With DFT (PBEsol), we obtain for matlockite (PbFCl) [P4/nmm] an enthalpy of formation of -1.81 eV/atom. Experiment gives PbFCl (P4/nmm) a formation enthalpy of -534 kJ/mol, or -1.84 eV/atom (tetragonal).
Calculations on a 2D slab of boron nitride [P-6m2] (2-layer) with vdW-DF-cx yield a calculated E_g^dir of 4.307 eV. In experiments on BN (hexagonal (layered), P63/mmc), the smallest direct gap is 6.42 eV (film, 300 K, photocurrent excitation spectroscopy).
Calculations on GeSiCSn [Cm] with DFT-LDA yield an enthalpy of formation of 0.43 eV/atom.
Calculations on the (100) surface plane of rutile titanium(IV) oxide (6.9 Å thick layer) with DFT (PBEsol) yield a γ_surf of 0.93 J/m2. When TiO2 (rutile, P42/mnm) is measured, the mean surface energy is 2.2 J/m² (anhydrous surface).
Calculations on a neutral Hf vacancy defect in HfSnPtSe6 [P3m1] (36 atoms per supercell) with DFT (r2SCAN) (remark: doubtful: the moment doesn't fit the electron count, so bands are partly filled on this k-mesh) yield a net spin magnetic moment per cell of 0.656 Bohr magnetons and a highest spin moment of any atom of 0.082 Bohr magnetons.
With AM05, we obtain for Zr substituting for Ti in TiWSi4 [F222] (sublattice concentration 1/6) a DOS near E_F (about ±0.4 eV) of 0.344 states/eV per atom.
With DFT (PBEsol), we obtain for Cd substituting for Al in LaYAl2O6 [R32] (sublattice concentration 1/8) a net spin magnetic moment per cell of 0.999 Bohr magnetons.
With r²SCAN+rVV10, we obtain for a neutral Sn vacancy defect in rutile tin(IV) oxide (24 atoms per supercell) a calculated maximum gap around the Fermi energy of 1.166 eV and a calculated highest occupied to lowest unoccupied eigenvalue gap of 0.000 eV. When undoped SnO2 (rutile, P42/mnm) is measured, the band gap is 3.59 eV.
Calculations on a 2D slab of CdHgPCl [R3m] (2-layer) with PBEsol+D3(BJ) (remark: doubtful: the k-mesh, or the interpolation on it, may be too coarse) yield an electron work function of 4.40 eV.
Calculations on CoPtNi [P3m1] with MACE-MPA-0 (machine-learned potential) yield an enthalpy of formation of 0.00 eV/atom.
With SevenNet-l3i5 (machine-learned potential), we obtain for Ni6InSnBiSb [Pmm2] an enthalpy of formation of -0.07 eV/atom.
Calculations on the (0001) surface of AuAg3 [P63/mmc] (4.7 Å film) with revPBE (remark: doubtful) yield a DOS near E_F (about ±0.2 eV) of 0.270 states/eV per atom.
Calculations on a (11-20)-oriented film of CaAl2Si2 (roughly 8 Å in thickness, outermost Ca sites occupied by Sr) with hybrid DFT (HSE06) yield a calculated E_g^dir of 1.080 eV.
Calculations on Sb substituting for Mo (next to 6 Se) in MoSeTe [P-6m2] (sublattice concentration 1/8) with DFT (PBE) (remark: doubtful: it includes the strain energy of another functional's geometry) yield a substitution energy E_sub of 3.27 eV.
Calculations on the (010) surface plane of β-NaFeO2-type magnesium silicon nitride (16.2 Å thick layer) with HSE06@PBE yield a calculated E_g^dir of 4.598 eV. When MgSiN2 (Pna21) is measured, the smallest direct gap is 6.35 eV (film, optical transmittance).
Calculations on the (010) surface of Cd2SnO4 [Pbam] (14.9 Å film) with PBE+D3 yield an electron affinity (EA) of 5.32 eV.
With DFT (PBEsol), we obtain for N substituting for O (site 3 of 5) in NbVO5 [Cc] (doped with 5% nitrogen) an a-axis lattice constant of 12.37 Å, a unit-cell parameter b of 4.784 Å, a lattice parameter c of 5.484 Å, a ⟨d_NN⟩ at the dopant site of 1.827 Å and a relative change in mean atomic volume of 0.495 %.
With DFT (PBEsol), we obtain for the (10-10) surface plane of lithium gallium disulfide [P-3m1] (12.2 Å thick layer) a γ_surf of 0.52 J/m2.
Calculations on Co2CuAu3In6 [P2/m] with SevenNet-0 (machine-learned potential) yield a bulk modulus of 84 GPa.
Calculations on the (001) surface plane of lithium nitride hydride [I41/a] (7.4 Å thick layer) with PBE0@PBE yield an electron affinity (EA) of 1.03 eV.
Calculations on a neutral O vacancy defect (next to 1 Ga and 3 In) in ScInGa2O6 [P3m1] (30 atoms per supercell) with rSCAN yield a calculated maximum gap around the Fermi energy of 1.250 eV and a calculated highest occupied to lowest unoccupied eigenvalue gap of 0.760 eV.
Calculations on a (11-20)-oriented film of CaAlSi (around 10 Å in thickness, indices relative to the ordered structure's axes, outermost Ca exchanged for Mg) with DFT (PBEsol) yield a DOS near E_F (about ±0.2 eV) of 0.488 states/eV per atom.
Calculations on a neutral Al vacancy defect (site 1 of 4) in Al6As3SbP2 [Cm] (36-atom supercell, referenced to the pure elements) with DFT (PBEsol) yield a ΔE_f of 4.11 eV.
With MACE-MPA-0+D3(BJ) (machine-learned potential), we obtain for In3Ga3P2Sb4 [Cm] a Voigt–Reuss–Hill shear modulus of 22.39 GPa, a modulus of elasticity (Hill average) of 59.07 GPa and a highest Gamma-point phonon wavenumber of the calculated cell of 329.8 cm-1.
With r²SCAN+D3(BJ), we obtain for GaAl2PAs2 [P3m1] (remark: doubtful: it includes the strain energy of another functional's geometry) an enthalpy of formation of -0.58 eV/atom.
Calculations on TiSSe [P3m1] with PBE+D3(BJ) yield an a-axis lattice constant of 3.419 Å and a lattice parameter c of 17.16 Å.
Calculations on neutral antisite As on the Ga sublattice (site 2 of 2) in InGaAlAs3 [Pm] (24-atom supercell, referenced to the pure elements) with MACE-MPA-0 (machine-learned potential) yield a ΔE_f of 1.63 eV.
With DFT (PBEsol), we obtain for α-niobium hemicarbide [Pnma] a volume per atom of 13.7 Å^3/atom.
With hybrid DFT (HSE06), we obtain for the (11-20) surface plane of CuPt-ordered Ga0.5In0.5As (4.2 Å thick layer) a calculated E_g^dir of 2.464 eV. In experiments on Ga0.5In0.5As (alloy, F-43m), the band gap is 0.72 eV (polycrystal, 300 K, direct, n = 5e16 to 2.5e18 cm-3, photoconductivity).
With DFT (r2SCAN), we obtain for Ge2Sb2Se2Te2S [Cm] (remark: doubtful: it includes the strain energy of another functional's geometry) a mixing enthalpy with respect to Cm Ge2Sb2Se2Te3 and Cm Ge2Sb2Se2S3 of 26.86 meV atom⁻¹.
With DFT (PBE), we obtain for a neutral Al vacancy defect (site 5 of 5) in InAl5N6 [Cm] (36 atoms per supercell) an average outward displacement of the defect's nearest neighbors of 0.283 Å and a greatest distance moved by any host atom of 0.307 Å.
Calculations on the (010) surface plane of FeB-type zirconium monogermanide (5.9 Å thick layer) with DFT (PBE) yield a γ_surf of 1.47 J/m2.